## CdHg2Se2Te (Cmc21), (100) slab, slab thickness = 6.6 Å
PBEsol results
surface energy: 0.17 J/m2

## Au3InAl (P21/m), (100) slab, slab thickness = 10.8 Å
r²SCAN-L results
remark: doubtful: it includes the strain energy of another functional's geometry
surface energy: 0.52 J/m2

## NbGe2 (P3212), substitutional Mn on the Nb site (Mn_Nb), substitution level 1/9
HSE06 results
density of states within about 0.4 eV of the Fermi level: 0.282 states/eV per atom
spin polarisation near the Fermi level: 5.01 %
largest spin moment on one atom: 3.907 μB

## TiCr2 (Fd-3m), Mo substituting for Cr, 1 in 16
LDA results
density of states within about 0.4 eV of the Fermi level: 0.718 states/eV per atom

## Nb2CSTe (P3m1), sheet, N = 3 layers
LDA results
calculated band gap: 0.00 eV

## Sc3Ru2Au (P4/mmm), neutral Au-on-Ru antisite, 24-atom cell, from the pure elements
PET-OMat-S (machine-learned potential) results
formation energy: -0.50 eV

## HfRhPtIn, (100) film, ~8 Å thick, outermost In replaced by Pb
PBEsol results
density of states within about 0.2 eV of the Fermi level: 0.715 states/eV per atom

## Hf3Zr3GaBi2 (P-62m)
r2SCAN results
density of states within about 0.2 eV of the Fermi level: 0.347 states/eV per atom

## L10 VPt
PET-OMAD-S (machine-learned potential) results
volume: 13.8 Å³/atom
lab value: volume 14.08 Å³/atom (diffraction)

## In2Si2O7 (Fd-3m), Ga substituting for Si, 1 in 8
PBEsol results
substitution energy: 4.55 eV

## ordered InP0.8Sb0.2 (Imm2), (010) slab, slab thickness = 10.6 Å
HSE06 results
mean distance to the nearest neighbour: 2.566 Å
distance between the film's outermost nuclei: 9.045 Å
shortest distance between two atoms: 2.532 Å

## SrPd2Ga (P63/mmc), (10-10) surface, 11.3 Å film
r2SCAN results
mean distance to the nearest neighbour: 2.690 Å
distance between the film's outermost nuclei: 9.915 Å
shortest distance between two atoms: 2.519 Å

## Au5Ag4 (I4/mmm)
r2SCAN results
lattice constant a: 8.755 Å
lattice constant c: 4.083 Å

## Mg4LaZn8 (C2/m), substitutional Li on the Mg site (Li_Mg), substitution level 1/8
vdW-DF results
remark: doubtful: it includes the strain energy of another functional's geometry
substitution energy: -0.14 eV

## ordered InP0.6As0.4 (C2/m), substitutional Ge on the P site (Ge_P) (site 2 of 2), substitution level 1/9
PBEsol results
substitution energy: 0.60 eV

## ordered In0.5Al0.5As (P3m1), (11-20) slab, slab thickness = 8.3 Å
PBEsol results
electron affinity: 3.89 eV

## Pb2TiNbO6 (Fm-3m), substitutional Bi on the Pb site (Bi_Pb), substitution level 1/8
SCAN+rVV10 results
remark: doubtful: it includes the strain energy of another functional's geometry
substitution energy: 2.57 eV

## SnSi5Ge8 (Cm)
PBEsol results
remark: doubtful: the gap is so narrow that the bands may be inverted
mean electron effective mass: 0.23 m_e

## Mg3CdZn2Se6 (Cm), neutral vacant Mg site (Va_Mg) (site 1 of 3), vs. pure elements, 36 atoms/cell
LDA results
remark: doubtful: it includes the strain energy of another functional's geometry
formation energy: 5.18 eV

## CaSc2Pd2 (P4/mbm), neutral Pd self-interstitial (Pd_i), 30-site supercell
r2SCAN results
density of states within about 0.4 eV of the Fermi level: 0.736 states/eV per atom

## ordered Ba0.5Sr0.25Ca0.25 (P4mm)
SCAN+rVV10 results
density of states within about 0.4 eV of the Fermi level: 1.318 states/eV per atom

## YAu2Al2 (I4/mmm), (100) slab, slab thickness = 4.1 Å
r2SCAN results
work function: 4.52 eV

## IrRh2Zn (I-4m2), (100) surface, 7.6 Å film
rVV10 results
work function: 5.20 eV

## RhCu5Al6 (Cmmm)
r²SCAN+D3(BJ)-ATM+SOC results
calculated band gap: 0.00 eV

## LiO3 (Imm2), (100) slab, slab thickness = 6.8 Å
LDA results
work function: 5.30 eV

## CsKSiH6 (F-43m), neutral K self-interstitial (K_i), 72-site supercell
HSE06 results
remark: doubtful: the k-mesh, or the interpolation on it, may be too coarse
calculated widest gap near the Fermi level: 2.858 eV

## Ca2PdCuAl4 (Amm2), (010) slab, slab thickness = 4.2 Å
r²SCAN+SOC results
remark: doubtful
density of states within about 0.2 eV of the Fermi level: 0.549 states/eV per atom

## ordered Si2Se0.5S0.5 (P-1)
rev-vdW-DF2 results
remark: doubtful: it relaxed to a cell whose proportions differ from the given one's by over 8%
shear modulus (Hill average): 27.01 GPa
Young's modulus (Hill average): 65.65 GPa
highest zone-centre vibration of the computed cell: 528.8 cm⁻¹
energy of mixing from Si2Se and Si2S in the Cmcm structure: -1.699 meV/atom
Poisson's ratio (Hill average): 0.215

## Cs2ScCoBr6 (P-3m1), (10-10) slab, slab thickness = 13.1 Å
r2SCAN results
mean distance to the nearest neighbour: 2.858 Å
distance between the film's outermost nuclei: 10.97 Å
shortest distance between two atoms: 2.603 Å

## Ti2Ni3Si4 (P-3m1)
PET-OMat-S (machine-learned potential) results
shear modulus (Hill average): 47.81 GPa
Young's modulus (Hill average): 128.9 GPa
elastic constant C11: 213.0 GPa
elastic constant C12: 88.45 GPa
elastic constant C13: 116.5 GPa
elastic constant C33: 203.8 GPa

## Ca3Mg2Al (Cmmm), neutral vacant Ca site (Va_Ca) (next to 3 Al, 6 Ca and 5 Mg), 36-site supercell
r2SCAN results
mean outward shift of the defect site's first shell of neighbours: -0.376 Å
largest shift of a host atom: 1.583 Å

## chalcopyrite AgInTe2, substitutional Pb on the In site (Pb_In), substitution level 1/8
PBEsol results
remark: doubtful
net spin moment of the cell: 0.494 μB
largest spin moment on one atom: 0.052 μB